According to r²SCAN, Au9AgIn2 intermetallic in I4/mmm, #139 (I4/mmm atomic arrangement with 67% mixed pairs) has a formation energy of -0.1 eV per atom.
According to vdW-DF2, Ba2Y2O5 in C2/m has an electron band mass of 0.73 m_0.
According to vdW-DF-C09, the barium aluminum gallium selenide Ba2Al3GaSe8 in Pm, #6 has a calculated smallest direct gap of 3.059 eV.
At the r²SCAN level, Hf5Zn intermetallic in P4/mmm, #123 shows a c33 of 138.6 GPa, a c44 of 84.49 GPa, a Poisson's ratio (Voigt–Reuss–Hill average) of 0.290, a longitudinal wave speed cL in a polycrystal of 3.800 km s⁻¹, an aggregate shear-wave velocity VS of 2.066 km s⁻¹ and a θD from elastic constants of 248.4 K.
According to r2SCAN+D3(BJ), In5SbTe9 in P31m, #157 has a formation energy of -0.3 eV per atom.
According to r²SCAN, Li2HgSiS3Se in Cc, #9 has an electron band mass of 0.20 m_0.
According to GGA-PBEsol, LuPo in R-3m, #166 has a DOS near EF (about ±0.4 eV) of 0.607 states/eV per atom, a shear modulus (VRH average) of 24.49 GPa, an E_VRH of 64.21 GPa, a c11 of 92.07 GPa, a c12 of 29.75 GPa and a c13 of 49.00 GPa.
According to GAM, H2InCl5 in P1, #1 (with the lattice vectors of H2GaCl5) has an electron band mass of 0.76 m_0.
According to GGA-PBEsol, VMo3Au2 intermetallic in P1, #1 has a volumetric mass density of 13.14 g/cm^3, an avg. NN distance rNN of 2.629 Å, an a of 2.692 Å, a b of 5.292 Å, a c of 6.879 Å and an average distance from the Mo site to its first coordination shell of 2.850 Å.
According to LDA, the chromium molybdenum oxide CrMoO6 in P4/mmm, #123 (5 GPa) has a DOS near EF (about ±0.2 eV) of 0.473 states/eV per atom.
At the r2SCAN+D3(BJ) level, C12H14Cl4N4O2Pt in P-1 (at 4.5 GPa) shows a mean atomic volume of 9 Å^3/atom. In experiments on C12H14Cl4N4O2Pt (P-1) at ambient pressure, the volume is 11.25 Å³/atom (173 K, diffraction).
According to GGA-PBEsol, NbMo2Ni intermetallic in R-3m, #166 (remark: without LO-TO splitting) has a highest Γ-point phonon frequency of 252 cm⁻¹.
According to r²SCAN, the magnesium cadmium zinc oxide MgCdZn5O7 in R3m, #160 (10 GPa) has a mean atomic volume of 12 Å^3/atom.
At the GGA-PBEsol level, RhCo7 intermetallic in P-6m2, #187 shows a mean atomic volume of 11 Å^3/atom.
According to r2SCAN+rVV10, Sn3HfSSe7 in Cm, #8 (uniaxial strain ε = -0.5% along [010]) has a d_max from Sn to its first coordination shell of 2.781 Å and a mean transverse normal strain of 0.129 %.
At the rev-vdW-DF2 level, the hafnium selenide HfSe3 in P2_1/m, #11 (-1% isotropic strain within the (001) plane) shows a reflectivity at 589 nm of 33.45 %, a refractive index at 589 nm of 3.075, a k at 589 nm of 1.370, a refractive index at 193 nm of 1.843 and a k at 193 nm of 2.277.
At the SCAN level, Ge4Sn4S2Te5Se in P2/m, #10 shows a calculated VBM–CBM gap of 0.0 eV.
According to GGA-PBEsol, Sn5Se5S in Cm, #8 has a mean atomic volume of 26 Å^3/atom.
At the BEEF-vdW level, Ru3CuPtNi7 in Pmmm (on the lattice of Fe3CuPtNi7) shows a DOS near EF (about ±0.4 eV) of 1.729 states/eV per atom.
According to HSE06+D3(BJ), Ag2S3 in R-3m has a mean atomic volume of 17 Å^3/atom.
According to vdW-DF2, MnN2Se2 in P-3m1, #164 (+1.5% isotropic strain within the (0001) plane) has a DOS near EF (about ±0.2 eV) of 0.237 states/eV per atom, a degree of spin polarisation around EF of -52.62 % and a maximum spin magnetic moment on a single atom of 2.887 μ_B.
According to GGA-PBEsol, Sc2TaMn3 in P4/mmm has a formation energy of 0.0 eV per atom.
According to HSE06, SnSiAs2 in I-42d has a calculated VBM–CBM gap of 0.0 eV.
According to GGA-PBEsol, CuTa3Nb2Ru6 intermetallic in P4mm, #99 has a formation energy of -0.2 eV per atom.
According to r²SCAN, Ba2OHI in P-1, #2 (P-1 atomic arrangement with 43% mixed pairs) has a calculated VBM–CBM gap of 3.4 eV.
At the r²SCAN level, Mg4Zn2STe5 in P3m1, #156 shows a DOS near EF (about ±0.4 eV) of 0.116 states/eV per atom.
At the r2SCAN-L level, Na3Mn2BiO6 in C2/m (at 10 GPa) shows a maximum spin magnetic moment on a single atom of 3.507 μ_B.
According to GGA-PBEsol, the thallium gallium aluminum antimonide Tl3GaAlSb5 in Imm2, #44 ((010) plane strained biaxially by +1.6%, remaining dimensions unchanged) has a DOS near EF (about ±0.2 eV) of 0.086 states/eV per atom, a strain energy of 4.815 meV per atom and an average in-plane normal stress (+ tensile, − compressive) of 1.425 GPa.
According to optB86b-vdW, Ta7Mo in I4/mmm has a DOS near EF (about ±0.2 eV) of 1.226 states/eV per atom.
At the QSGW level, NaCl-type SrO shows a calculated smallest direct gap of 6.676 eV. In the lab, SrO (Fm-3m) shows a smallest direct gap of 5.79 eV (NaCl structure, 2 K, at X).
At the r²SCAN level, the barium vanadium oxide BaV4O6 in P4/mmm, #123 (with the lattice vectors of BaNb4O6) (remark: doubtful) shows a DOS near EF (about ±0.4 eV) of 0.449 states/eV per atom, a degree of spin polarisation around EF of 36.25 % and a maximum spin magnetic moment on a single atom of 1.651 μ_B.
According to HSE06+D3(BJ), C6H4Br2O2Se in Pc, #7 (0.5 GPa) (remark: doubtful) has a directionally averaged hole effective mass (harmonic mean) of 4.318 m_0.